Calculated properties

formula  space group  functional  calculated band-gap energy [eV]  measured
1T-HfS2  P-3m1  HSE06  1.78  band gap 1.96 eV (1T octahedral layered)
Mn$_{2}$Ni$_{2}$N  No. 65  PBE  0.00  -